Within LDA, 4H-tin disulfide (remark: doubtful) is found to have a one-third of the trace of the high-frequency dielectric tensor of 8.272. In the lab, SnS2 (P-3m1) shows an electronic permittivity of 5.7 (along c). Within PBE, orthorhombic TiSiO₄ (titanium orthosilicate) in Cmmm, #65 (+2% uniaxial strain along [001], other dimensions held) (remark: doubtful) is found to have a one-third of the trace of the high-frequency dielectric tensor of 5.797. Within PBE, B1 aluminum nitride is found to have a one-third of the trace of the high-frequency dielectric tensor of 5.182. Experimentally, AlN (P63mc) has an electronic permittivity of 4.6. Within PBE, Hg2ZnTe3 in C2 (remark: doubtful) is found to have a one-third of the trace of the high-frequency dielectric tensor of 13.13 and a long-wavelength index of refraction (isotropic average) of 3.624. Within PBE+D2, orthorhombic silicon disulfide in Ibam, #72 (+2.4% biaxial strain in the (001) plane) is found to have a one-third of the trace of the high-frequency dielectric tensor of 4.028 and a long-wavelength index of refraction (isotropic average) of 2.007. Within PBEsol, monoclinic B₄P₂AsSb in Cm, #8 (remark: doubtful) is found to have a one-third of the trace of the high-frequency dielectric tensor of 10.19 and a long-wavelength index of refraction (isotropic average) of 3.192. trigonal AlScYN₃ in P3m1, #156 (on the lattice of YScGaN3) was studied in LDA, where its one-third of the trace of the high-frequency dielectric tensor equals 9.478. Within r2SCAN, zinc-blende aluminum antimonide (+3% uniaxial strain along [001]) is found to have a one-third of the trace of the high-frequency dielectric tensor of 10.25. When unstrained AlSb (F-43m) is measured, the electronic permittivity is 10.24 (300 K). Within PBEsol, 3C-silicon carbide in F4̄3m, #216 is found to have a one-third of the trace of the high-frequency dielectric tensor of 7.041, a long-wavelength index of refraction (isotropic average) of 2.654 and a signed birefringence (nε − nω) of 0.000. Measurements on SiC (F-43m) find an electronic permittivity of 6.5 (3C) and a refractive index of 2.66 (beta, at 568 nm). Measurements on SiC (phase not stated) find a size of the birefringence of 0.043 (visible). trigonal Zr₃Si₅C₈ in P3m1, #156 (-1% uniaxial strain along [0001]) was studied in PBE (remark: doubtful), where its one-third of the trace of the high-frequency dielectric tensor equals 12.94 and its long-wavelength index of refraction (isotropic average) equals 3.597. defect chalcopyrite cadmium indium telluride (+1.6% uniaxial strain along [001], other dimensions held) was studied in PBEsol (remark: doubtful), where its one-third of the trace of the high-frequency dielectric tensor equals 10.28 and its long-wavelength index of refraction (isotropic average) equals 3.206. Within PBEsol, SiO2 in Fd-3m is found to have a one-third of the trace of the high-frequency dielectric tensor of 2.091, a long-wavelength index of refraction (isotropic average) of 1.446 and a signed birefringence (nε − nω) of 0.000. Experimentally, SiO2 (Fd-3m) has a refractive index of 1.479 (high cristobalite (cubic), at 589 nm). Experimentally, SiO2 (amorphous) has an electronic permittivity of 2.13 (293 K, square of refractive index). Experimentally, SiO2 (phase not stated) has a size of the birefringence of 0.009. Within LDA, willemite-II silicon nitride (at 12 GPa) is found to have a one-third of the trace of the high-frequency dielectric tensor of 4.637. In the lab, Si3N4 (amorphous) at ambient pressure shows an electronic permittivity of 3.8. Within PBE, rhombohedral ordered Mg₀.₅Cd₀.₅Se in R3m, #160 (-1% biaxial strain in the (10-10) plane) (remark: doubtful) is found to have a one-third of the trace of the high-frequency dielectric tensor of 5.917 and a long-wavelength index of refraction (isotropic average) of 2.433. Within PBEsol, trigonal ScBN₂ in P3m1, #156 is found to have a one-third of the trace of the high-frequency dielectric tensor of 7.709. K2NaAlF6 in Fm-3m was studied in PBE+D3(BJ), where its one-third of the trace of the high-frequency dielectric tensor equals 1.967, its long-wavelength index of refraction (isotropic average) equals 1.403 and its signed birefringence (nε − nω) equals 0.000. Experiment gives K2NaAlF6 (Fm-3m) a refractive index of 1.376 (at 589 nm). zinc-blende boron antimonide was studied in PBE+D3(BJ), where its one-third of the trace of the high-frequency dielectric tensor equals 11.19, its long-wavelength index of refraction (isotropic average) equals 3.345 and its signed birefringence (nε − nω) equals 0.000. Within PBE+D3(BJ), trigonal selenium in P3₂21, #154 (+0.8% biaxial strain in the (0001) plane) (remark: doubtful) is found to have a one-third of the trace of the high-frequency dielectric tensor of 20.18 and a long-wavelength index of refraction (isotropic average) of 4.493. In the lab, unstrained Se (gray (trigonal), P3121) shows an electronic permittivity of 7 (in the basal plane, high frequency). In the lab, unstrained Se (trigonal, P3121) shows a refractive index of 3 (single crystal, at 589 nm, in the basal plane). TiO2 in P3121 was studied in PBE, where its one-third of the trace of the high-frequency dielectric tensor equals 3.658, its long-wavelength index of refraction (isotropic average) equals 1.913 and its signed birefringence (nε − nω) equals 0.036. Measurements on TiO2 (phase not stated) find a refractive index of 2.584 (single crystal). Measurements on TiO2 (rutile, P42/mnm) find an electronic permittivity of 7 (single crystal, direction not clearly stated) and a size of the birefringence of 0.287 (at 589 nm). Within PBE, zinc-blende CdS in F-43m (at 2 GPa) (remark: doubtful) is found to have a one-third of the trace of the high-frequency dielectric tensor of 6.176 and a long-wavelength index of refraction (isotropic average) of 2.485. Experimentally, CdS (hawleyite, F-43m) at ambient pressure has a refractive index of 2.5 (at 589 nm). Experimentally, CdS (zincblende, F-43m) at ambient pressure has an electronic permittivity of 5.27. hexagonal ordered In₀.₅Ga₀.₅S in P6̄m2, #187 was studied in PBE+D3(BJ) (remark: doubtful), where its one-third of the trace of the high-frequency dielectric tensor equals 6.982. Within PBEsol, trigonal ordered In₀.₅Ga₀.₅P in P3m1, #156 (-2.4% biaxial strain in the (0001) plane) (remark: doubtful) is found to have a one-third of the trace of the high-frequency dielectric tensor of 10.71 and a long-wavelength index of refraction (isotropic average) of 3.272. trigonal ordered Hg₀.₂₅Zn₀.₇₅S₀.₅Se₀.₅ in P3m1, #156 was studied in PBEsol (remark: doubtful), where its one-third of the trace of the high-frequency dielectric tensor equals 8.079 and its long-wavelength index of refraction (isotropic average) equals 2.842. trigonal Ca₂SrF₆ in P3̄m1, #164 (-2.4% biaxial strain in the (0001) plane) was studied in r2SCAN, where its one-third of the trace of the high-frequency dielectric tensor equals 2.209. delta-HAlO₂ in Pmn2₁, #31 was studied in PBE+D3(BJ), where its one-third of the trace of the high-frequency dielectric tensor equals 3.207 and its long-wavelength index of refraction (isotropic average) equals 1.791. As measured, HAlO2 (boehmite, Cmcm) has a refractive index of 1.65 (at 589 nm, single listed value). Within PBEsol+D3(BJ), cubic aluminum phosphide is found to have a one-third of the trace of the high-frequency dielectric tensor of 8.336, a long-wavelength index of refraction (isotropic average) of 2.887 and a signed birefringence (nε − nω) of 0.000. In the lab, it shows an electronic permittivity of 7.54 and a refractive index of 3 (zincblende, 300 K). Within PBE, zinc-blende gallium nitride in F4̄3m, #216 is found to have a one-third of the trace of the high-frequency dielectric tensor of 6.134, a long-wavelength index of refraction (isotropic average) of 2.477 and a signed birefringence (nε − nω) of 0.000. In experiments on it, the electronic permittivity is 5.35 (zinc blende, single crystal, 300 K) and the refractive index is 2.34 (zincblende, low-frequency value). Within PBEsol, rhombohedral PtSn₃S₇Se in R3m, #160 (-0.5% uniaxial strain along [0001]) (remark: doubtful) is found to have a one-third of the trace of the high-frequency dielectric tensor of 8.329 and a long-wavelength index of refraction (isotropic average) of 2.886. tausonite (strontium titanate) (at 1.5 GPa) was studied in PBEsol, where its one-third of the trace of the high-frequency dielectric tensor equals 6.344, its long-wavelength index of refraction (isotropic average) equals 2.519 and its signed birefringence (nε − nω) equals 0.000. Measurements on SrTiO3 (Pm-3m) at ambient pressure find an electronic permittivity of 6.2 (from n squared). Measurements on SrTiO3 (cubic, Pm-3m) at ambient pressure find a refractive index of 2.41 (mean index). Measurements on SrTiO3 (phase not stated) at ambient pressure find a size of the birefringence of 0.0024 (single crystal, fully 18O-substituted, approximate low-temperature maximum, under 1.40 kV/cm along [110], rotating analyzer). In2O3 in P-3m1 was studied in PBEsol (remark: doubtful), where its one-third of the trace of the high-frequency dielectric tensor equals 6.558 and its long-wavelength index of refraction (isotropic average) equals 2.561. In experiments on In2O3 (Ia-3), the electronic permittivity is 3.95. In experiments on In2O3 (cubic, Tl2O3 type, Ia-3), the refractive index is 2.08 (at 589.3 nm). zinc-blende cadmium telluride (at 1 GPa) was studied in PBEsol (remark: doubtful), where its one-third of the trace of the high-frequency dielectric tensor equals 9.266. Measurements on CdTe (F-43m) find an electronic permittivity of 7.3 (single crystal, 293 K, polished on cloth, infrared reflectivity). MgIn2HfO6 in P-3m1 (+2.25% uniaxial strain along [11-20], other dimensions held) was studied in r²SCAN+D3(BJ)-ATM, where its one-third of the trace of the high-frequency dielectric tensor equals 4.362 and its long-wavelength index of refraction (isotropic average) equals 2.089.